DFT results

RuCo2NiSi8 (Cmmm), +1% biaxial strain in the (001) plane
functional: GFN1-xTB (tight binding)
remark: doubtful: it relaxed to a cell whose proportions differ from the given one's by over 8%
volume: 15 Å³/atom

WSSe (P3m1, #156), +1.6% biaxial strain parallel to (0001)
functional: GFN1-xTB (tight binding)
volume: 18 Å³/atom

ordered Cd0.25Mg0.75S0.5Se0.5 (P3m1, #156)
functional: PBEsol
volume: 25 Å³/atom

BaMgF2Br2 (Cm, #8)
functional: PET-MAD-S 1.6 (machine-learned potential)
volume: 24 Å³/atom

HgAsNI2 (Amm2, #38), at 1.5 gigapascals
functional: rev-vdW-DF2
volume: 29 Å³/atom

ZrWAlC (P-3m1, #164), P3m1-type order, 0% pairs of dissimilar atoms
functional: r2SCAN
volume: 15 Å³/atom

ordered Mg0.5Cd0.25Zn0.25O (P3m1, #156), at 3 gigapascals
functional: PBE+U
volume: 13 Å³/atom

HfTi3O8 (P-4m2)
functional: PBEsol
volume: 10 Å³/atom

Co5Pd (Amm2)
functional: PBEsol
volume: 11 Å³/atom

ordered In0.5Al0.5As0.5Sb0.5 (Pmm2, #25), under uniaxial strain of +3.6% in the [001] direction
functional: SCAN
volume: 29 Å³/atom

Sn2S3Se (Cm)
functional: r2SCAN+D3(BJ)
volume: 24 Å³/atom

CdHg5Te6 (C2, #5), +3% biaxial strain parallel to (001)
functional: PBE
volume: 35 Å³/atom

Ti7IrSi8 (Pm, #6)
functional: PBEsol
volume: 14 Å³/atom

CdSnO3 (R32, #155)
functional: LDA
volume: 13 Å³/atom

GaB2N2P (Cm, #8), at 15 gigapascals
functional: rev-vdW-DF2
volume: 11 Å³/atom

C40 VSi2 (P6222, #180), +3% biaxial strain parallel to (0001)
functional: PBEsol
volume: 13 Å³/atom
experimental value: unstrained VSi2 (P6422): volume 12.82 Å³/atom (diffraction)

B2 MnPd (Pm-3m, #221), +1% biaxial strain parallel to (001)
functional: PBEsol
volume: 14 Å³/atom
experimental value: unstrained MnPd (Pm-3m): volume 15.63 Å³/atom (diffraction)

InGaMgO4 (R3m, #160)
functional: PBE
volume: 12 Å³/atom

BiGaO3 (I4/mcm), at 9 GPa
functional: PET-MAD-S 1.6 (machine-learned potential)
volume: 11 Å³/atom

TiWN2 (P-6m2), at 4 GPa
functional: r2SCAN
volume: 10 Å³/atom

TiW (Cmmm, #65), under uniaxial strain of -1.5% in the [010] direction
functional: PBE
volume: 16 Å³/atom

GeBi3SbTe7 (P3m1, #156)
functional: rVV10
volume: 34 Å³/atom

Ti4Ni4GeSi3 (Pm)
functional: PBEsol
volume: 13 Å³/atom

HfMoC2O8 (I-4m2, #119), at 1.5 gigapascals
functional: PBEsol
volume: 9 Å³/atom